First-principles data

WC predicts that neutral interstitial cesium in Cs2NaVI6 (P-3m1, No. 164) (30-atom supercell) has a DOS within ~0.4 eV of EF of 0.388 states/eV per atom, a spin polarization P close to the Fermi level of 99.31 %, a net μ_spin per cell of 7.001 μB and a largest atomic spin magnetic moment of 2.326 μB.
HSE06 predicts that a neutral Te vacancy (site 3 of 3) in Pb2Cd6Se5Te3 (P1) (32-atom cell) has a computed maximum gap around the Fermi energy of 1.608 eV and a computed ε(lowest unoccupied) − ε(highest occupied) of 1.608 eV.
r2SCAN+rVV10 gives P substituting for N (site 4 of 5) in Al2B5N5As2 (R3m) (20% P) an a of 2.904 Å, a cell parameter along the c axis of 60.42 Å, a mean dopant-site bond length (CN = 4) of 1.860 Å and a per-atom volume change ΔV/V0 of 10.64 %.
HISS gives the (10-10) surface of Ti2Co3Si (P63/mmc) (8.3 Å film) a computed band gap of 0.00 eV.
r2SCAN gives a neutral Y interstitial in RbYTl2Cl6 (R3) (30-atom cell, from the pure elements) (remark: doubtful: it includes the strain energy of another functional's geometry) a formation energy E_f of 0.51 eV.
PET-OMat-S (machine-learned potential) gives CoNiGe (P-62m, No. 189) a formation energy from the elements of -0.17 eV atom⁻¹.
r2SCAN predicts that a zinc dopant on a copper site in ordered CuGaS0.5Te1.5 (C2, No. 5) (1 out of 8) has a computed maximum gap around the Fermi energy of 0.634 eV and a computed ε(lowest unoccupied) − ε(highest occupied) of 0.000 eV.
HSE06 predicts that the (100) surface of GaAlAsSb (Pmm2) (10.5 Å film) has an E_vac − E_CBM of 4.13 eV.
HSE06 gives LaH2F (P63mc) a ρ of 5.285 g/cm3, a mean NN distance of 2.351 Å, a F–neighbour distance averaged over the 9 closest atoms of 2.585 Å and a H–neighbour distance averaged over the 9 closest atoms of 2.510 Å.
PBEsol predicts that a (100) slab of V5Ga3 (I-4m2, No. 119) (thickness t = 3.6 Å) has a DOS within ~0.2 eV of EF of 1.010 states/eV per atom.
HSE12 gives CrSi2-type niobium digermanide a computed band gap of 0.00 eV. As measured, NbGe2 (P6422) has a band gap of 0 eV (a metal, no gap).
r2SCAN predicts that a (010) slab of V4NiGa (Cmmm, No. 65) (thickness t = 18.6 Å) has a DOS within ~0.2 eV of EF of 0.927 states/eV per atom.
vdW-DF-cx gives a neutral selenium-site vacancy (site 2 of 2) in KBiSe2 (R3m, No. 160) (28-atom supercell, referenced to the pure elements) (remark: doubtful: it includes the strain energy of another functional's geometry) a formation energy E_f of 2.24 eV.
BLYP predicts that a (11-20) slab of BaAgF6 (R-3m, No. 166) (thickness t = 11.3 Å) has a surface energy γ of 0.20 J m⁻².
r2SCAN gives a (100) slab of CaCo2Si2 (I4/mmm, No. 139) (thickness t = 11.5 Å) a surface energy γ of 2.00 J m⁻².
LDA predicts that a (101) slab of VWSi4 (P4/mmm, No. 123) (thickness t = 8.8 Å) (remark: doubtful: it includes the strain energy of another functional's geometry) has a surface energy γ of 2.60 J m⁻².
LDA predicts that a (110) film of Y2ZnIn (about 10 Å thick, with Sn for the outermost In) has a DOS within ~0.2 eV of EF of 0.664 states/eV per atom.
PBEsol gives Bi substituting for Sb in Ca2Au2PSb (P3m1) (1 in 9) a substitution energy of 0.66 eV.
HISS+SOC predicts that CdCl2 (Fdd2) has an electron effective mass of 0.46 m_0.
MACE-MPA-0 (machine-learned potential) predicts that an aluminum dopant on a gallium site in Mn3Ga (P21/m, No. 11) (1 out of 8) (remark: doubtful) has a substitution energy of -0.17 eV.
PBEsol gives SrCaSeS3 (Aem2) a volume per atom of 22.5 Å³ per atom.
LDA gives Ba2AuCu (Pmc21, No. 26) a DOS within ~0.4 eV of EF of 0.628 states/eV per atom.
r2SCAN gives B substituting for Zn in stannite Cu2ZnGeS4 (I-42m) (1 in 4) an a of 5.245 Å, a cell parameter along the c axis of 10.51 Å, a mean dopant-site bond length (CN = 4) of 1.966 Å and a per-atom volume change ΔV/V0 of -2.390 %.
optPBE-vdW predicts that a (0001) slab of Ca2IrZn6 (P-3m1, No. 164) (thickness t = 6.0 Å) (remark: doubtful: it includes the strain energy of another functional's geometry) has a surface energy γ of 0.88 J m⁻².
MACE-MPA-0 (machine-learned potential) predicts that VWCr2 (Fm-3m, No. 225) (remark: without LO-TO splitting) has a top zone-centre optical mode of 317 cm⁻¹.
LDA predicts that TiZr2Ga2 (P4/mbm, No. 127) (remark: doubtful: it includes the strain energy of another functional's geometry) has a formation energy from the elements of -0.54 eV atom⁻¹.
r2SCAN predicts that Ta substituting for Nb (site 3 of 3) in Nb5Ru6Pt (C2/m) (1 in 10) has an a of 8.053 Å, a lattice parameter b of 12.78 Å, a cell parameter along the c axis of 4.295 Å, a mean dopant-site bond length (CN = 8) of 2.677 Å and a per-atom volume change ΔV/V0 of -0.028 %.
MACE-MPA-0 (machine-learned potential) predicts that WRu2 (I41/amd, No. 141) has a bulk modulus B of 315 GPa.
r2SCAN predicts that neutral oxygen at an interstitial site in MnFe6Ge (P-6m2, No. 187) (24-atom supercell, referenced to the pure elements) has a formation energy E_f of -1.31 eV.
EV93 predicts that ordered V6Al0.5Ga0.5N (R-3, No. 148) has a DOS within ~0.4 eV of EF of 0.932 states/eV per atom.
M08-HX predicts that a neutral calcium-site vacancy (site 2 of 2) in LiCa2AgCl6 (R3, No. 146) (30-atom supercell) (remark: doubtful) has a computed maximum gap around the Fermi energy of 3.302 eV and a net μ_spin per cell of 2 μB.
r2SCAN-L predicts that ordered Tl2S0.5Te0.25Se0.25 (P-1, No. 2) (remark: doubtful: it includes the strain energy of another functional's geometry) has a formation energy from the elements of -0.39 eV atom⁻¹.